Calculated properties

compound & space group & functional & result & experiment \\
\hline
TlPb4CuTe5 & I-4 & hybrid DFT (HSE06) & theoretical least direct gap 1.14 eV & - \\
indium(I) bromide (InBr) & #63 & r2SCAN+rVV10 & volume 34.6 Å³ per atom & volume = 32.67 Å³/atom (diffraction) \\
Mn3Ge2Te5 & #164 & r2SCAN+rVV10 & largest atomic moment 4.38 μB; magnetisation 0.00 T; lead of parallel spins over the best other order -102 meV per magnetic atom & - \\
TiNb2MoHg & I4mm & r2SCAN+rVV10 & density 10.04 g/cm³; energy above competing phases 102 meV/atom; cohesive energy 5.06 eV/atom; states at Fermi level 1.10 per eV per atom & - \\
gallium selenide (GaSe) & #187 & hybrid DFT (HSE06) & theoretical least direct gap 2.22 eV; density 4.50 g/cm³; energy above competing phases -113 meV/atom & smallest direct gap = 2.13 eV (10 K, quoted from Cingolani 1988); GaSe (hexagonal, layered): density = 5.03 g/cm³ \\
Mo2O6·H2O & R3 & DFT (r2SCAN) & magnetic moment 0.00 μB per atom & - \\
NaBeN & #194 & DFT (r2SCAN) & magnetic moment 0.00 μB per atom & - \\
NbMnCo2 & #225 & DFT (r2SCAN) & formation energy -0.23 eV per atom & - \\